Simulation summary

According to r2SCAN, the (11-20) trigonal Au2SrYZn2 surface [P-3m1] (6.8 Å thick film) has a surface energy γ of 1.1 J/m2.
At the PBEsol level, the (101) tetragonal SSc2 surface [P4/nmm] (10.1 Å thick film) shows a near-Fermi-level density of states (DOS, window half-width ≈ 0.2 eV) of 1.100 states/eV per atom.
According to r2SCAN, Zr-site Y in trigonal Ba3O9TaZr2 [P-3m1] (site fraction 1/4) has a substitutional energy of -0.8 eV.
At the HSE06 level, O-site N (site 5 of 5) in triclinic Bi2Cs2O5 [P1] (20% N doping) shows a theoretical gap between the highest occupied and lowest unoccupied levels of 0.000 eV.
At the LDA level, O-site Cl (site 1 of 3) in orthorhombic Ga2O4Sn [Ama2] (site fraction 1/24) shows a theoretical largest gap near EF of 2.554 eV and a theoretical gap between the highest occupied and lowest unoccupied levels of 0.000 eV.
According to r2SCAN, the (100) tetragonal BiCsMg surface [P4/nmm] (12.5 Å thick film) has a surface energy γ of 0.4 J/m2.
At the PET-MAD-S 1.6 (machine-learned potential) level, Nb-site Sn (site 2 of 2) in hexagonal N6Nb3Ta2V [P-6m2] (site fraction 1/12) shows a substitutional energy of 5.0 eV.
At the PBEsol level, orthorhombic AsIn2Pd3 [Cmc2_1] shows a near-Fermi-level density of states (DOS, window half-width ≈ 0.4 eV) of 0.435 states/eV per atom, an arithmetic mean of the Voigt and Reuss shear moduli of 31.36 GPa, a polycrystalline Young's modulus (Hill) of 86.76 GPa, an isotropic Poisson ratio (VRH) of 0.383, a longitudinal sound speed in the polycrystalline material of 4.207 km s⁻¹ and a transverse elastic wave velocity in the polycrystal of 1.829 km s⁻¹.
According to PBEsol, tetragonal CoMnSn4 [I422] has a magnetic moment of 0.4 μ_B/atom.
At the LDA level, Al2Mo4W [R3m] (remark: doubtful: it includes the strain energy of another functional's geometry) shows an E_mix (ref. Al2W5 and Al2Mo5, both R-3m) of -18.19 meV/atom.
According to r2SCAN, Fe14AlSi [P4/mmm] has a near-Fermi-level density of states (DOS, window half-width ≈ 0.4 eV) of 0.581 states/eV per atom, a degree of spin polarisation around EF of -38.96 % and a largest local spin magnetic moment μ_spin of 2.800 μ_B.
At the HSE06 level, Ni2Mo3O8 [P63mc] (remark: doubtful: a label or description may not fit the structure that was computed) shows a largest local spin magnetic moment μ_spin of 1.723 μ_B. In the lab, it shows an ordered moment of 1.1 μB (hexagonal, polar honeycomb M2Mo3O8 type, single crystal, for Ni, 2 K, single-crystal neutron diffraction).
According to HSE06, tetragonal Cu4Nb [I4/m] has a theoretical energy gap of 0.0 eV.
At the MACE-MPA-0 (machine-learned potential) level, orthorhombic ordered Cd0.5Hg0.5Se0.5Te0.5 [Pmc2_1] shows an enthalpy of formation of -0.4 eV atom⁻¹.
According to HSE06, Au-site Cd in cubic Au3Cu [Pm-3m] (site fraction 1/24) has a substitutional energy of -0.3 eV.
According to r2SCAN, Ge-site Ga (next to 2 Ge, 4 Hf and 3 Zr) in orthorhombic ordered Hf0.5Zr0.5Ge [Pmc2_1] (site fraction 1/16) has a near-Fermi-level density of states (DOS, window half-width ≈ 0.4 eV) of 0.301 states/eV per atom.
At the LDA level, a free-standing 2D crystal of monoclinic Bi2Sb4SeTe8 [C2/m] (N = 2 layers) shows an E_vac − E_VBM of 5.1 eV.
At the r2SCAN+SOC level, Se-site I (6-fold site) in tetragonal Sc6Se8Y [I4/mmm] (site fraction 1/16) shows a near-Fermi-level density of states (DOS, window half-width ≈ 0.4 eV) of 0.397 states/eV per atom.
At the r2SCAN level, trigonal Fe3Ga2Nb [P-3m1] shows a near-Fermi-level density of states (DOS, window half-width ≈ 0.4 eV) of 0.735 states/eV per atom, a degree of spin polarisation around EF of -45.22 % and a largest local spin magnetic moment μ_spin of 2.639 μ_B.
At the HSE06 level, the (10-11) surface of TaCo6Si6 [P6/mmm] (7.3 Å film) (remark: doubtful: it includes the strain energy of another functional's geometry) shows a surface energy γ of 2.4 J/m2.
At the r2SCAN level, the (010) surface of CdZn3Se2Te2 [Cm] (6.3 Å film) shows an electron affinity (EA) of 3.5 eV.
According to PBEsol, a neutral Al monovacancy in tetragonal Al2BaSi2 [I4/mmm] (simulation box of 25 atoms) has an average outward relaxation of the first-neighbor shell around the defect of 0.046 angstrom and a maximum displacement of a host atom from its unrelaxed position of 0.084 angstrom.
At the r2SCAN+D3(BJ)-ATM level, a free-standing 2D crystal of monoclinic Hf3S4SeTe [Cm] (N = 2 layers) shows an E_vac − E_VBM of 5.4 eV.
According to HSE06, Cs2GeBr4ClI [I4mm] has a volume of 38 Å³/atom.
According to PBEsol, the (10-10) hexagonal In surface [P6_3/m] (10.1 Å thick film) has a surface energy γ of 0.4 J/m2. In experiments on In (I4/mmm), the mean surface energy is 0.6 J/m².
According to r2SCAN, I-site Sn (site 2 of 2) in a sheet of I4InLiO12 (site fraction 1/8) (remark: doubtful) has an electron affinity (EA) of 6.0 eV.
According to PBEsol, Rh-site Ag in tetragonal Cu2InRh [P4/mmm] (site fraction 1/8) has a near-Fermi-level density of states (DOS, window half-width ≈ 0.4 eV) of 0.297 states/eV per atom.
According to r2SCAN, cubic CaSe4Sn3 [Pm-3m] (remark: doubtful) has an E_mix (ref. SnSe and CaSe, both Fm-3m) of -1.871 meV/atom.
At the PBEsol level, In2Al3Sb5 [Imm2] shows a hole effective mass mh* harmonically averaged over directions of 0.284 mₑ, an arithmetic mean of the Voigt and Reuss shear moduli of 25.50 GPa, a polycrystalline Young's modulus (Hill) of 65.21 GPa, an isotropic Poisson ratio (VRH) of 0.279 and a Vickers hardness HV from an empirical formula of 3.851 GPa.
At the r2SCAN level, the (11-20) rhombohedral Ga4HgP4Se surface [R3m] (3.9 Å thick film) shows an E_vac − E_VBM of 5.9 eV.
At the LDA level, monoclinic As6Mg4NbSb [Cm] (remark: doubtful: it includes the strain energy of another functional's geometry) shows an enthalpy of formation of -0.2 eV atom⁻¹.
According to r2SCAN, the (110) tetragonal AuCa3Pd2 surface [P4/mmm] (7.4 Å thick film) has a surface energy γ of 0.8 J/m2.